Formula; Symmetry; System; Theory; Remark; Result; experiment
Cd₂SnGeO₆; No. 146; constrained to the Zn₂SnGeO₆ lattice; GGA-PBEsol; -; "C33 285.8 GPa; C44 86.37 GPa"; -
NbSiC2; P3m1; -; GGA-PBE; -; "C33 394.3 GPa; C44 40.56 GPa"; -
Sn₃SSeTe; No. 156; -; r²SCAN+rVV10; -; "C33 39.00 GPa; C44 20.27 GPa; polycrystalline Poisson's ratio ν (Hill average) 0.301; longitudinal sound velocity v_l (polycrystalline) 3.236 km s⁻¹; shear sound speed (polycrystalline) 1.727 km s⁻¹; θ_D from elastic constants 190.0 K"; -
SnCuPF; No. 123; -; r²SCAN; -; "C33 313.2 GPa; C44 22.93 GPa; polycrystalline Poisson's ratio ν (Hill average) 0.282; longitudinal sound velocity v_l (polycrystalline) 4.809 km s⁻¹; shear sound speed (polycrystalline) 2.649 km s⁻¹; θ_D from elastic constants 340.6 K"; -
GaBNP; No. 156; -; GGA-PBEsol; -; "C33 440.9 GPa; C44 85.28 GPa; polycrystalline Poisson's ratio ν (Hill average) 0.210; empirically predicted hardness H_V 18.12 GPa; longitudinal sound velocity v_l (polycrystalline) 8.569 km s⁻¹; shear sound speed (polycrystalline) 5.192 km s⁻¹"; -
ordered Ga₀.₇₅Al₀.₂₅Sb; No. 115; -; r²SCAN; -; "C33 86.32 GPa; C44 42.79 GPa; polycrystalline Poisson's ratio ν (Hill average) 0.239; empirically predicted hardness H_V 5.162 GPa; longitudinal sound velocity v_l (polycrystalline) 4.390 km s⁻¹; shear sound speed (polycrystalline) 2.570 km s⁻¹"; -
InGaPSb; R3m; -; r²SCAN; -; "C33 122.6 GPa; C44 29.08 GPa; polycrystalline Poisson's ratio ν (Hill average) 0.260; empirically predicted hardness H_V 5.191 GPa; longitudinal sound velocity v_l (polycrystalline) 4.540 km s⁻¹; shear sound speed (polycrystalline) 2.585 km s⁻¹"; -
BAlAs2; P3m1; -; GGA-PBE; -; "C33 230.3 GPa; C44 46.50 GPa; polycrystalline Poisson's ratio ν (Hill average) 0.220; empirically predicted hardness H_V 8.737 GPa; longitudinal sound velocity v_l (polycrystalline) 6.209 km s⁻¹; shear sound speed (polycrystalline) 3.722 km s⁻¹"; -
ZnTlAlO₄; No. 160; -; GGA-PBE; -; "C33 244.5 GPa; C44 49.77 GPa; polycrystalline Poisson's ratio ν (Hill average) 0.348; longitudinal sound velocity v_l (polycrystalline) 5.539 km s⁻¹; shear sound speed (polycrystalline) 2.674 km s⁻¹; θ_D from elastic constants 388.8 K"; -
Sc₃LaO₆; No. 146; -; RPBE; -; "C33 186.2 GPa; C44 61.70 GPa; polycrystalline Poisson's ratio ν (Hill average) 0.292; longitudinal sound velocity v_l (polycrystalline) 6.967 km s⁻¹; shear sound speed (polycrystalline) 3.778 km s⁻¹; θ_D from elastic constants 529.8 K"; -
BaCd₂P₂; No. 164; -; r²SCAN; -; "C33 101.0 GPa; C44 31.72 GPa; polycrystalline Poisson's ratio ν (Hill average) 0.245; longitudinal sound velocity v_l (polycrystalline) 4.348 km s⁻¹; shear sound speed (polycrystalline) 2.528 km s⁻¹; θ_D from elastic constants 282.6 K"; -
Cu2InGaO4; P-6m2; -; GGA-PBE; -; "C33 368.9 GPa; C44 23.63 GPa"; -
SnW₂MoS₈; No. 156; -; GFN1-xTB (tight binding); doubtful: it relaxed to a cell whose proportions differ from the given one's by over 8%; "C33 101.3 GPa; C44 4.26 GPa; polycrystalline Poisson's ratio ν (Hill average) 0.332"; -
SrCaNCl; No. 160; -; GGA-PBEsol; -; "C33 104.2 GPa; C44 32.64 GPa"; -
MgGeN2; P3m1; -; LDA; -; "C33 301.8 GPa; C44 60.01 GPa; polycrystalline Poisson's ratio ν (Hill average) 0.270; longitudinal sound velocity v_l (polycrystalline) 7.485 km s⁻¹; shear sound speed (polycrystalline) 4.204 km s⁻¹; θ_D from elastic constants 613.8 K"; -
ordered Sc₀.₅In₀.₅N; No. 166; -; WC; -; "C33 357.5 GPa; C44 89.60 GPa"; -
In₂GaAlN₄; No. 156; -; GGA-PBE; -; "C33 299.9 GPa; C44 60.54 GPa"; -
BaK₂S₂; No. 164; -; GGA-PBE; -; "C33 30.70 GPa; C44 15.79 GPa; polycrystalline Poisson's ratio ν (Hill average) 0.279; longitudinal sound velocity v_l (polycrystalline) 3.897 km s⁻¹; shear sound speed (polycrystalline) 2.157 km s⁻¹; θ_D from elastic constants 222.3 K"; -
α-gallium(III) nitride; -; -; LDA; -; "C33 412.8 GPa; C44 96.34 GPa; polycrystalline Poisson's ratio ν (Hill average) 0.265; empirically predicted hardness H_V 17.11 GPa; longitudinal sound velocity v_l (polycrystalline) 7.521 km s⁻¹; shear sound speed (polycrystalline) 4.252 km s⁻¹"; C33 = 381 GPa (wurtzite, single crystal, GaN substrate), C44 = 103 GPa (wurtzite), Poisson's ratio = 0.18 (single crystal, 298 K), Vickers hardness = 12 GPa, longitudinal speed of sound = 7.8 km/s (from the single-crystal elastic constants), transverse speed of sound = 4.444 km/s (single crystal, average of measured single-crystal elastic constants)
sodium lanthanum disulfide; No. 166; at a pressure of 4.5 GPa; PBE+D3; -; "C33 71.70 GPa; C44 35.67 GPa"; -
MgCd₂Te₃; No. 156; -; GGA-PBEsol; -; "C33 63.50 GPa; C44 11.44 GPa; polycrystalline Poisson's ratio ν (Hill average) 0.350; longitudinal sound velocity v_l (polycrystalline) 3.339 km s⁻¹; shear sound speed (polycrystalline) 1.604 km s⁻¹; θ_D from elastic constants 165.8 K"; -
1T-SnSSe; -; -; PBE+D3(BJ); -; "C33 31.24 GPa; C44 10.98 GPa"; -
InGaO₃; No. 194; -; PBE+D3(BJ); -; "C33 264.1 GPa; C44 87.98 GPa; polycrystalline Poisson's ratio ν (Hill average) 0.317; longitudinal sound velocity v_l (polycrystalline) 6.464 km s⁻¹; shear sound speed (polycrystalline) 3.347 km s⁻¹; θ_D from elastic constants 487.8 K"; -
ordered ZnSe₀.₅Te₀.₅; No. 160; -; GGA-PBE; -; "C33 93.93 GPa; C44 20.22 GPa; polycrystalline Poisson's ratio ν (Hill average) 0.307; longitudinal sound velocity v_l (polycrystalline) 3.856 km s⁻¹; shear sound speed (polycrystalline) 2.036 km s⁻¹; θ_D from elastic constants 226.3 K"; -